{"formula": "SnInCu₂Sb₂", "sg": "R3m", "xc": "PBEsol", "atomic volume [Å³/atom]": 22}
{"formula": "TaNbV", "sg": "Imma", "xc": "r2SCAN", "ρ_calc [g/cc]": 10.76, "average nearest-neighbor distance [Å]": 2.738, "lattice parameter along the a axis [Å]": 5.180, "b-axis length [Å]": 5.287, "length of lattice vector c [Å]": 7.320, "average nearest-neighbor distance around V (CN = 6) [Å]": 2.598}
{"formula": "MgVI4", "sg": "P2/m", "xc": "SCAN0", "calculated band gap [eV]": 4.9}
{"formula": "tetraarsenic triselenide", "sg": "R3̄m", "xc": "MACE-MPA-0+D3(BJ) (machine-learned potential)", "E_f [eV per atom]": -0.1}
{"formula": "SnMgP₂O₈", "sg": "C2/m", "xc": "PET-OMAD-S (machine-learned potential)", "bulk modulus [GPa]": 81}
{"formula": "In₂Al₅As₄Bi₃", "sg": "R3m", "xc": "r2SCAN", "atomic volume [Å³/atom]": 28}
{"formula": "ordered In₀.₈Al₀.₂P₀.₂As₀.₈", "sg": "Imm2", "xc": "SOGGA11", "remark": "without LO-TO splitting", "highest Γ-point phonon frequency [cm^-1]": 334}
{"formula": "ordered Ta₀.₅Nb₀.₅C", "sg": "Pmmn", "xc": "MACE-MPA-0 (machine-learned potential)", "arithmetic mean of the Voigt and Reuss shear moduli [GPa]": 198.1, "Young's modulus (Voigt–Reuss–Hill average) [GPa]": 501.2, "ν (Hill average)": 0.265, "longitudinal sound speed in the polycrystalline material [km s⁻¹]": 7.532, "polycrystalline transverse sound velocity [km s⁻¹]": 4.260, "θ_D from the mean sound velocity [K]": 628.0}
{"formula": "orthorhombic yttrium indium oxide", "expt.": "YInO3 (P63cm): volume = 13.86 Å³/atom (diffraction)", "xc": "HSE06", "atomic volume [Å³/atom]": 13}
{"formula": "AuPdPtMg", "sg": "Pmmm", "xc": "r2SCAN", "DOS within ~0.2 eV of E_F [states/eV per atom]": 0.528, "mean magnitude of the group velocity on the Fermi surface [10⁵ m/s]": 5.405, "direction-averaged Drude plasma frequency [eV]": 6.122, "product of resistivity and electron mean free path, averaged over directions [10⁻¹⁶ Ω m²]": 10.02}
{"formula": "Mg2In3GaO8", "sg": "R-3m", "xc": "PET-OMAD-S (machine-learned potential)", "bulk modulus [GPa]": 144}
{"formula": "Ir₃WTi₄", "sg": "I4/mmm", "xc": "LAK", "remark": "doubtful: it includes the strain energy of another functional's geometry", "E_f [eV per atom]": -0.8}
{"formula": "AlGa₂B₂P₅", "sg": "R3m", "xc": "r2SCAN+rVV10+SOC", "average electron effective mass [m_0]": 0.38}
{"formula": "BPS4", "sg": "I222", "expt.": "BPS4 (alloy, Ibam): band gap = 3.3 eV (UV-vis-NIR spectroscopy)", "xc": "HSE06+D3", "remark": "doubtful: it relaxed to a cell whose proportions differ from the given one's by over 8%", "calculated min. direct gap [eV]": 3.772}
{"formula": "CaMg3Sb2N6", "sg": "P1", "xc": "HISS+SOC", "calculated min. direct gap [eV]": 3.421}
{"formula": "cobalt carbodiimide", "sg": "P6₃/mmc", "xc": "LDA", "DOS within ~0.2 eV of E_F [states/eV per atom]": 0.342}
{"formula": "GaSbO4", "sg": "F-43m", "xc": "HSE06", "bulk modulus [GPa]": 94}
{"formula": "PdCuBiO", "sg": "P4/nmm", "xc": "HSE06", "E_f [eV per atom]": -0.2}
{"formula": "MgHgTe2", "sg": "Pmn21", "xc": "r2SCAN+SOC", "average electron effective mass [m_0]": 0.10}
{"formula": "Co3Ge", "sg": "Pm-3m", "xc": "PET-OMat-S (machine-learned potential)", "remark": "without LO-TO splitting", "highest Γ-point phonon frequency [cm^-1]": 262}
{"formula": "β-calcium nitride", "xc": "MS1", "atomic volume [Å³/atom]": 19}
{"formula": "Sc3HfSb2C2", "sg": "P3m1", "xc": "PBEsol", "E_f [eV per atom]": -0.8}
{"formula": "VLi₂CsO₄", "sg": "I4̄2m", "xc": "BLYP", "average electron effective mass [m_0]": 2.97}
{"formula": "Hf₃MgC", "sg": "Pm3̄m", "case": "on the lattice of MgTi3C", "xc": "PBEsol", "DOS within ~0.2 eV of E_F [states/eV per atom]": 0.407, "direction-averaged Drude plasma frequency [eV]": 4.636, "product of resistivity and electron mean free path, averaged over directions [10⁻¹⁶ Ω m²]": 12.85}